Calculated properties

| Formula | Space group | Case | Method | Remark | Highest Γ-point phonon frequency [cm⁻¹] | experiment |
|---|---|---|---|---|---|---|
| Ba2CaNbO6 | C2/m | -3% uniaxial strain along [100] | GGA-PBEsol | without LO-TO splitting | 743 | - |
| TiNbVBi | I4/mmm | +0.5% biaxial strain in the (100) plane | GGA-PBEsol | without LO-TO splitting | 249 | - |
| ordered AlAs0.2Sb0.8 | I-4m2 | - | PET-MAD-S 1.6 (machine-learned potential) | without LO-TO splitting | 347 | - |
| chalcopyrite magnesium silicon nitride | I-42d | 5 GPa | GGA-PBEsol | without LO-TO splitting | 888 | MgSiN2 (wurtzite-derived orthorhombic, Pna21) at ambient pressure: highest zone-centre phonon 1026 cm⁻¹ (powder, Raman) |
| CaTi2N3 | Immm | - | MACE-MPA-0 (machine-learned potential) | without LO-TO splitting | 621 | - |
| Mg5OSe4 | I-4m2 | - | GGA-PBEsol | without LO-TO splitting | 434 | - |
| C1 Gd3 Sc1 | Pm-3m | at the lattice parameters of Gd3ScO | MACE-MPA-0 (machine-learned potential) | without LO-TO splitting | 246 | - |
| C5 Ta6 | C2/m | +1% isotropic strain within the (001) plane | GGA-PBEsol | without LO-TO splitting | 731 | - |
| Cu1 Sc1 Si1 | P63/mmc | - | r²SCAN | without LO-TO splitting | 364 | - |
| RhIn2 | P4/mmm | - | BEEF-vdW | without LO-TO splitting | 191 | - |
| 1T-vanadium diselenide | - | - | BEEF-vdW | doubtful: it relaxed to a cell whose proportions differ from the given one's by over 8%; without LO-TO splitting | 320 | - |
| Ba1 F5 Y1 | P4/mmm | -0.75% isotropic strain within the (001) plane | r2SCAN+D3(BJ) | without LO-TO splitting | 441 | - |
| Ir1 Ru2 Si3 | P4/mmm | - | PET-OMat-S (machine-learned potential) | without LO-TO splitting | 379 | - |
| MgO | R3m | - | r²SCAN | without LO-TO splitting | 625 | MgO (rocksalt, Fm-3m): highest zone-centre phonon 396.5 cm⁻¹ (single crystal, 295 K, infrared reflectance) |
| MgZn2O3 | P3m1 | at 15 GPa | GGA-PBEsol | without LO-TO splitting | 653 | - |
| Ag1 Ga1 Mg2 O4 | I-42m | +2.25% shear deformation between [001] and [100] | GGA-PBEsol | without LO-TO splitting | 630 | - |
| Ba2Sr2Pd | P4/mmm | - | GGA-PBEsol | without LO-TO splitting | 127 | - |
| Al2 C2 V3 W1 | P3m1 | - | PET-OMat-S (machine-learned potential) | without LO-TO splitting | 673 | - |
| Li5 P1 S1 | P4/mmm | +0.8% [001] uniaxial strain | r2SCAN+D3(BJ)-ATM | without LO-TO splitting | 497 | - |
| Au2 Cs2 Hf1 S1 Se3 | P1 | - | r²SCAN | without LO-TO splitting | 342 | - |
| B4 Sc1 Ta1 | Immm | - | SevenNet-l3i5 (machine-learned potential) | without LO-TO splitting | 776 | - |
| Pt1 Rb2 | Fm-3m | - | LDA | without LO-TO splitting | 83 | - |
| Mo5 Nb3 | Amm2 | - | GGA-PBEsol | without LO-TO splitting | 265 | - |
| A15 vanadium-gallium | - | +3.6% shear deformation between [110] and [001] | r²SCAN | without LO-TO splitting | 266 | - |